Calculated properties

When the spinel Sc₂ZnO₄ (100) surface is calculated with DFT (r2SCAN) (remark: may be polar), the E_surf is 1.73 J m-2.
We ran Boltzmann equation in PET-MAD, on a structure that the potential relaxed and DFT didn't on tetragonal GaAgSi₂As₄ (I4̄2m) (temperature: 300, grain: 50) and found that its mean LTC at 300 K (phonon Boltzmann equation, machine-learned force field) is 6.78 W/(m·K), its lattice thermal conductivity along the most conductive direction at 300 K from the Boltzmann transport equation with a machine-learned potential is 7.51 W/(m·K), its Boltzmann-transport lattice thermal conductivity κl along the poorest-conducting direction at 300 K from a machine-learned force field is 5.34 W/(m·K), its ratio of κL along the most conductive direction to that along the least conductive at 300 K (Boltzmann transport, ML interatomic potential) is 1.41, its mean phonon thermal conductivity κph at 300 K for isotopically pure material (Boltzmann transport, machine-learned force field) is 6.86 W/(m·K) and its average phonon linewidth-to-frequency ratio at 300 K from the Boltzmann transport equation with a machine-learned interatomic potential is 0.92 %.
We ran DFT (r2SCAN) on V3O8 (Cmmm) and found that its formation energy per atom is -2.16 eV atom⁻¹.
We ran the bands' velocities (r2SCAN, with PBEsol's spin-orbit correction) on trigonal HfSc₂N₃ (P3̄m1) (spin-orbit: if heavy) and found that its r2SCAN plasma energy including any spin-orbit correction is 5.35 eV.
When monoclinic AlGa₂Mg₆LiTe₉ (Cm) (gap: HSE06, wavelength: 589, thickness: 500) is calculated with r2SCAN with spin-orbit coupling, by independent particles and with the shift to HSE06's gap (remark: rough), the α at 589 nm with spin–orbit interaction is 7.02 per μm.
When the (001) surface of SrLa3Mn4Sn4 (P4/nmm) is calculated with DFT (r2SCAN), the E_surf is 0.37 J m-2.
When Co8Pt (I4/mmm) (double counting: fixed, bands: r2scan, kelvin: 600) is calculated with r2SCAN+DMFT at 600 K with a fixed double counting (remark: with mostly assumed scattering), the paramagnetic DMFT electronic thermal conductivity at 600 K is 56.1 W/(m·K).
We ran B3LYP on cubic AlIn₃P₄ (P4̄3m) and found that its computed smallest direct band-gap energy Eg,dir is 1.98 eV, its computed band gap with SOC is 1.94 eV, its mass per unit volume is 4.09 g/cc and its energy relative to the most stable decomposition products is 15 meV per atom. Experimentally, AlIn3P4 (alloy, P63mc) has a band gap of 2.05 eV (nanostructure, 300 K, cathodoluminescence).
We ran DFT (r2SCAN) on monoclinic Ga₂Ba₆O (P2₁/c) and found that its volume is 38.7 A^3/atom.
We ran r2SCAN+rVV10 on NF3 (Pa-3) and found that its volume is 13.7 A^3/atom.
When the (310) surface of HgTe3 (Im-3m) is calculated with r2SCAN+rVV10, the electron work function is 4.63 eV.
We ran r2SCAN+rVV10 on Cu2Be13Te14 (P2221) and found that its cutoff MFP giving half of the total lattice thermal conductivity at 300 K by the BTE with the r2SCAN meta-GGA is 12.4 nm, its isotropic average of the lattice thermal conductivity tensor at 300 K without isotopic disorder (phonon Boltzmann equation, r2SCAN meta-GGA) is 3.17 W/(m·K) and its proportion of heat-carrying phonon scattering due to four-phonon interactions in an r2SCAN BTE calculation at 300 K is 24.0 %.
We ran DFT (r2SCAN) on Re3OsCu (P-3m1) and found that its volume is 14.1 A^3/atom.
When Zn2SiO4 (I-42d) is calculated with DFT (r2SCAN), the compression modulus is 150 GPa.
When the hexagonal Al₉Co₂Sr (213̄0) surface (P6/mmm) (no spin) is calculated with DFT (r2SCAN), the E_surf is 1.53 J m-2.
When rhombohedral MoAl₂ScO₆ (R3̄m) (temperature: 300, grain: 20) is calculated with Boltzmann equation in r2SCAN+U (remark: without scattering by spins), the average lattice thermal conductivity at 300 K from the Boltzmann transport equation with r2SCAN+U is 24.56 W/(m·K), the lowest directional κL at 300 K (r2SCAN+U, phonon BTE) is 16.22 W/(m·K), the lattice thermal conductivity anisotropy κ_max/κ_min at 300 K (r2SCAN+U, BTE) is 1.77 and the r2SCAN+U direction-averaged lattice thermal conductivity κL for 20 nm grains at 300 K is 9.0 W/(m·K).
When cubic Al₃Ca (Pm3̄m) is calculated with r2SCAN, for the best-conducting or the mean polarisation (remark: above a zero of ε1 at 1.02 eV that is too damped to count), the lowest plasmon energy (best-conducting or mean polarization) is 14.12 eV.
When orthorhombic Sc₂La₂O₅ (Imma) is calculated with Boltzmann transport at a constant relaxation time (r2SCAN's bands fitted to HSE06's, with spin-orbit coupling), the p-type Nv*K* at 300 K and a carrier density of 10²⁰ cm⁻³ is 3.2.
We ran DFT (PBEsol) on the orthorhombic chromium monoboride (131) surface (no spin) and found that its electron work function is 4.50 eV. As measured, CrB (Cmcm) has a work function of 3 eV (thermionic emission).
We ran DFT (r2SCAN) on La3AgIn2S8 (I-42d) and found that its G-modulus is 21 GPa and its modulus of elasticity is 56 GPa.
We ran r2SCAN+rVV10 on tetragonal MnRbP (P4/nmm) (remark: without scattering by spins) and found that its lattice thermal conductivity along the a axis at 300 K from the Boltzmann transport equation with r2SCAN is 7.87 W/(m·K), its κ_lat,b (300 K, BTE, r2SCAN) is 7.87 W/(m·K), its r2SCAN BTE lattice thermal conductivity along c at 300 K is 1.82 W/(m·K), its isotropic average of the lattice thermal conductivity tensor at 300 K without isotopic disorder (phonon Boltzmann equation, r2SCAN meta-GGA) is 5.90 W/(m·K) and its maximum directional lattice thermal conductivity at 300 K from the Boltzmann transport equation with r2SCAN is 7.87 W/(m·K).
We ran DFT (r2SCAN) on Hf3Rh2Pd5Ag10 (P4/mmm) and found that its ρph(300 K) along the best-conducting direction (r2SCAN) is 15.38 μΩ cm, its resistivity ratio of the least conductive to the most conductive direction at the r2SCAN level is 5.43, its Ziman resistivity ρe-ph at T = 77 K (r²SCAN) is 3.94 μΩ cm, its r2SCAN relative temperature coefficient of the electron-phonon resistivity, d(ln ρ)/dT, at 300 K is 0.350 % per K, its τ_Drude (300 K, r2SCAN) is 19.5 fs and its ħω_p (r²SCAN) is 3.44 eV.
We ran r2SCAN+U on tetragonal PtNiHgO₄ (P4₁22) and found that its compression modulus is 163 GPa.
We ran r2SCAN+U on hexagonal NiBaO₂ (P6/mmm) and found that its G-modulus is 24 GPa and its modulus of elasticity is 67 GPa.